Calculated properties

At the r2SCAN level, lanthanum nitride in I4mm, #107 shows a calculated band-gap energy of 0.25 eV.
At the HSE06 level, O$_{4}$SrTm$_{2}$ in Pnma, #62 (remark: 4f levels left out) shows a calculated band-gap energy of 5.38 eV.
According to HSE06, tetragonal AuCsI$_{3}$ perovskite has a calculated band-gap energy of 0.77 eV. Experiment gives it a band gap of 1.06 eV (powder, optical absorption edge).
At the r2SCAN level, Ir$_{7}$N$_{16}$Ti in P1, #1 shows a calculated band-gap energy of 0.00 eV.
According to HSE06, Au$_{2}$P$_{4}$Sr in Fddd, #70 has a calculated band-gap energy of 0.38 eV.
According to G0W0 with spin-orbit coupling, hemimorphite (Zn$_{4}$Si$_{2}$O$_{7}$(OH)$_{2}$·H$_{2}$O) has a calculated band-gap energy of 6.54 eV.
According to HSE06, Mg2Cd2TeSe3 in C2 has a calculated band-gap energy of 2.38 eV.
According to r²SCANh, ordered Mg$_{2}$Zr$_{0.5}$Ti$_{2.5}$O$_{8}$ in P1, #1 (spin polarisation off) has a calculated band-gap energy of 4.27 eV.